{"compound": "Rb2TlCuF6", "space_group": "Fm-3m", "method": "r2SCAN", "net magnetic moment μ [μB/atom]": 0.00}
{"compound": "Cu₃BrCl₂", "space_group": "P3m1, no. 156", "method": "r²SCAN+rVV10", "E_f [eV atom⁻¹]": -0.48}
{"compound": "Cu2Sb-type Mn₂Sb", "observed": "ordered moment 2.13 μB (single crystal, for Mn, single-crystal neutron diffraction extrapolated to 0 K), saturation magnetisation 0.29 T (tetragonal Fe2As type, 298 K)", "method": "r2SCAN", "remark": "the magnetic order is undecided", "highest magnetic moment on any atom [μB]": 4.24, "spontaneous magnetization [T]": 0.18, "magnitude of the spin polarisation P at the Fermi energy [%]": 52, "energy of the lowest non-ferromagnetic order relative to the ferromagnetic state [meV per magnetic atom]": -70}
{"compound": "Rb₂GeBr₅Cl", "space_group": "I4mm, no. 107", "method": "HSE06+D3", "net magnetic moment μ [μB/atom]": 0.00}